Calculated properties

Crystal; Symmetry; System; experiment; Method; Remark; Result
trigonal SnSi5C6; P3m1, No. 156; Ga_Si (site 1 of 5), 1 out of 15; -; MACE-MPA-0 (machine-learned potential); -; substitution energy 1.27 eV
orthorhombic NbWMo2(010) slab; Cmmm, No. 65; t_film = 4.5 Å; -; GGA-PBE; doubtful: it includes the strain energy of another functional's geometry; surface energy σ 2.77 J/m²
hexagonal ordered Ta0.75Nb0.25Se2; P-6m2, No. 187; -; -; PBE+rVV10L; -; average DOS within approximately ±0.4 eV of the Fermi level 0.544 states/eV per atom
monoclinic PbSnO2; P2_1/m, No. 11; sheet, thickness of 2 layers; -; rev-vdW-DF2; -; "mean distance to the closest neighbouring atom 2.222 Å; thickness excluding van der Waals radii 7.574 Å; average interlayer distance d 5.074 Å"
m-HfO2(001) slab; -; t_film = 10.4 Å; HfO2 (phase not stated): electron affinity 2.7 eV; GGA-PBEsol; -; electron affinity 3.37 eV
trigonal SiSSe; P3m1, No. 156; sheet, 1L; -; PBE+D3(BJ); -; calculated Eg 0.64 eV
hexagonal ScH2Cl; P6/mmm, No. 191; -; -; WC; -; calculated Eg 0.00 eV
β-MoSi2(0001) slab; -; t_film = 6.6 Å; MoSi2 (I4/mmm): work function 4.73 eV; HSE; -; E_vac − EF 4.20 eV
hexagonal Co2AsI(11-20) slab; P-6m2, No. 187; t_film = 7.2 Å; -; GGA-PBEsol; -; average DOS within approximately ±0.2 eV of the Fermi level 1.231 states/eV per atom
chalcopyrite AgInSe2; I-42d, No. 122; Se_Ag^0, 32-atom supercell, referenced to the pure elements; -; GGA-PBEsol; doubtful; energy of formation 1.55 eV
monoclinic MgSiO3; C2/m, No. 12; -; MgSiO3 (Pbca): volume 10.43 Å³/atom (diffraction); r²SCAN; -; atomic volume 10.0 A^3/atom
tetragonal Ag2O; P4_2/nnm, No. 134; V_O^0, +1.5% biaxial (001) strain, 24-atom supercell, Ag-rich conditions; -; MACE-MPA-0 (machine-learned potential); -; energy of formation 0.55 eV